{"compound": "NiAs-type palladium antimonide", "system": "(0001) biaxial strain, ε∥ = +3%, ε⊥ = 0", "method": "GGA-PBEsol", "mean distance to the nearest neighbour [Å]": 2.794, "shortest distance from Sb to its first shell of neighbours [Å]": 2.802, "longest distance from Sb to its first shell of neighbours [Å]": 2.802}
{"compound": "fluorite-type strontium chloride", "space_group": "No. 225", "method": "GW (G₀W₀@PBE)", "calculated band gap [eV]": 7.74, "experiment": "band gap = 7.5 eV"}
{"compound": "InLu₃P", "space_group": "No. 221", "method": "optB88-vdW", "density of states within about 0.2 eV of the Fermi level [states/eV per atom]": 0.380}
{"compound": "LuPd₂Sn", "space_group": "No. 225", "method": "r²SCAN", "formation energy [eV/atom]": -0.90}
{"compound": "Bi₂O₂Se (bismuth oxyselenide)", "space_group": "No. 139", "system": "(001) plane strained biaxially by +1.5%", "method": "PBE+D4", "hole mass (harmonic mean over directions) [m_e]": 0.475, "energy relative to the unstrained cell [meV/atom]": 5.070, "mean in-plane stress, positive in tension [GPa]": 2.847, "experiment": "unstrained Bi2O2Se (I4/mmm): hole mass = 0.3 m_e (single crystal, transverse, ARPES)"}
{"compound": "magnesium aluminum oxide spinel", "space_group": "No. 227", "method": "GGA-PBEsol", "mean electron effective mass [m_e]": 0.37}
{"compound": "TiW2", "space_group": "P-3m1", "method": "GGA-PBEsol", "phonon-limited resistivity at 300 K [μΩ cm]": 14.4}
{"compound": "C15 Pt₂Sr", "method": "SevenNet-0 (machine-learned potential)", "formation energy [eV/atom]": -0.86}
{"compound": "D022 titanium trialuminide", "space_group": "No. 139", "method": "rVV10", "volume [Å³/atom]": 15.9}
{"compound": "rock-salt ScN", "space_group": "Fm-3m", "system": "at 3 GPa", "method": "GGA-PBEsol", "remark": "without LO-TO splitting", "highest zone-center phonon frequency [cm-1]": 318, "experiment": "ScN (Fm-3m): highest zone-centre phonon = 340.7 cm⁻¹ (film, spectroscopic ellipsometry)"}
{"compound": "InN₃Sc₂", "space_group": "No. 164", "method": "GW (G₀W₀@PBE)", "calculated band gap [eV]": 2.03}
{"compound": "B2 RhAl", "space_group": "Pm-3m", "system": "-0.5% uniaxial strain along [111]", "method": "r²SCAN", "volume [Å³/atom]": 13.2}
{"compound": "inverse perovskite AlCSc₃", "method": "GGA-PBEsol", "bulk modulus [GPa]": 106}
{"compound": "CuSn3", "space_group": "P4/mmm", "method": "GGA-PBEsol", "density of states within about 0.2 eV of the Fermi level [states/eV per atom]": 0.434, "Drude plasma energy (mean over directions) [eV]": 9.201, "Drude plasma energy (in the basal plane) [eV]": 9.474, "Drude plasma energy (along c) [eV]": 8.631, "resistivity times mean free path, ρλ (mean over directions) [10⁻¹⁶ Ω m²]": 7.708, "resistivity times mean free path, ρλ (in the basal plane) [10⁻¹⁶ Ω m²]": 7.392}
{"compound": "antifluorite lithium selenide", "system": "(111) biaxial strain, ε∥ = +2%, ε⊥ = 0", "method": "PBE0", "calculated smallest direct gap [eV]": 4.893}
{"compound": "K", "space_group": "Im-3m", "system": "+1% uniaxial strain along [110]", "method": "GGA-PBEsol", "phonon-limited resistivity at 300 K [μΩ cm]": 5.8, "experiment": "unstrained K (Im-3m): resistivity = 6.8 μΩ cm (293 K)"}
{"compound": "TaNb2", "space_group": "Fd-3m", "method": "PET-MAD-S 1.6 (machine-learned potential)", "volume [Å³/atom]": 18.4}
{"compound": "layered LiO₂Rh", "space_group": "No. 166", "method": "GGA-PBE", "volume [Å³/atom]": 9.7}
{"compound": "GaLiSb", "space_group": "No. 186", "system": "using the LiGaGe cell parameters", "method": "r²SCAN", "density of states within about 0.2 eV of the Fermi level [states/eV per atom]": 0.457}
{"compound": "NaSbF₆ (sodium hexafluoroantimonate(V))", "space_group": "No. 225", "system": "+3% uniaxial deformation along [111]", "method": "LDA", "mean electron effective mass [m_e]": 0.83}
{"compound": "ordered Ga₀.₅Al₀.₅Sb", "space_group": "No. 21", "method": "SevenNet-l3i5 (machine-learned potential)", "formation energy [eV/atom]": 0.04}
{"compound": "CNNaO", "space_group": "No. 160", "method": "HSE06@PBE", "calculated band gap [eV]": 5.95}
{"compound": "CTaW", "space_group": "No. 156", "method": "GGA-PBEsol", "lowest optical phonon at the zone centre (negative if imaginary) [cm⁻¹]": 145.7, "resistivity from phonons at 300 K (in the basal plane) [μΩ cm]": 11.75, "resistivity from phonons at 300 K (along c) [μΩ cm]": 9.013, "electron-phonon coupling constant λ": 0.326, "electrons' mean free path at 300 K [nm]": 10.69}
{"compound": "Ca₃PbSe₄", "space_group": "No. 221", "method": "vdW-DF-C09", "volume [Å³/atom]": 26.5}
{"compound": "CuInNi", "space_group": "No. 107", "method": "BLYP", "density of states within about 0.2 eV of the Fermi level [states/eV per atom]": 0.516, "mean Fermi velocity [10⁵ m/s]": 6.821}
{"compound": "Na2O", "space_group": "Fm-3m", "system": "at 7.5 GPa", "method": "GGA-PBE", "shear modulus (Hill average) [GPa]": 37.79, "Young's modulus (Hill average) [GPa]": 97.30, "elastic constant C11 [GPa]": 137.1, "elastic constant C12 [GPa]": 45.83, "elastic constant C44 [GPa]": 33.30}
{"compound": "hexagonal palladium monotelluride", "system": "-3.6% uniaxial deformation along [0001]", "method": "r²SCAN", "resistivity times mean free path, ρλ (in the basal plane) [10⁻¹⁶ Ω m²]": 11.42, "resistivity times mean free path, ρλ (along c) [10⁻¹⁶ Ω m²]": 6.888, "energy relative to the unstrained cell [meV/atom]": 9.826, "uniaxial stress, positive in tension [GPa]": -4.182}
{"compound": "ordered InAs₀.₇₅Sb₀.₂₅", "space_group": "No. 156", "method": "GGA-PBEsol", "shear modulus (Hill average) [GPa]": 22.86, "Young's modulus (Hill average) [GPa]": 59.69, "elastic constant C11 [GPa]": 82.72, "elastic constant C12 [GPa]": 39.47, "elastic constant C13 [GPa]": 28.98, "elastic constant C33 [GPa]": 100.0}
{"compound": "hexagonal close-packed sodium", "method": "GGA-PBE", "elastic constant C13 [GPa]": 4.40, "elastic constant C33 [GPa]": 18.08, "elastic constant C44 [GPa]": 3.23, "Drude plasma energy (mean over directions) [eV]": 6.159, "Drude plasma energy (in the basal plane) [eV]": 6.136, "Drude plasma energy (along c) [eV]": 6.205, "experiment": "Na (Im-3m): plasma energy = 5.7 eV (by fitting optical data), plasma energy = 5.7 eV (Drude fit to optical data); Na (bcc, Im-3m): plasma energy = 5.71 eV (optical)"}
{"compound": "NaCl-type hafnium monocarbide", "system": "+4.5% shear deformation between [001] and [110]", "method": "LDA", "density of states within about 0.2 eV of the Fermi level [states/eV per atom]": 0.145, "Drude plasma energy (mean over directions) [eV]": 3.561, "resistivity times mean free path, ρλ (mean over directions) [10⁻¹⁶ Ω m²]": 27.22, "energy relative to the unstrained cell [meV/atom]": 13.51, "shear stress [GPa]": 7.987}
{"compound": "GaP (gallium(III) phosphide)", "system": "(111) plane strained biaxially by -2%", "method": "GGA-PBEsol", "shear modulus (Hill average) [GPa]": 54.09, "Young's modulus (Hill average) [GPa]": 136.8, "energy relative to the unstrained cell [meV/atom]": 10.38, "mean in-plane stress, positive in tension [GPa]": -4.088, "Poisson's ratio (Hill average)": 0.265, "experiment": "unstrained GaP (F-43m): shear modulus = 56.5 GPa, Young's modulus = 142 GPa, Poisson's ratio = 0.244 (isotropic average of measured elastic constants)"}
{"compound": "Ca₂N₂Zn", "space_group": "No. 139", "method": "HSE06@PBE", "calculated band gap [eV]": 1.83, "experiment": "band gap = 1.6 eV (crystalline Ca2N2Zn, powder)"}